According to HSE06, SrMg2Al2 [I4/mmm] (on the lattice of SrMg2In2) has a computed bandgap energy of 0.00 eV. According to r2SCAN, TaMoCuPt [No. 47] has a computed bandgap energy of 0.00 eV. At the HISS level, c-hafnium(IV) nitride (+3% [110] uniaxial strain) shows a computed bandgap energy of 2.43 eV. In experiments on unstrained Hf3N4 (cubic (c-Hf3N4), I-43d), the band gap is 1.8 eV. At the LAK level, antiperovskite Mg3NSb (under biaxial strain of -0.8% in the (001) plane) shows a computed bandgap energy of 1.09 eV. In experiments on Mg3NSb (Pm-3m), the smallest direct gap is 1.3 eV (film, 295 K, optical absorption onset).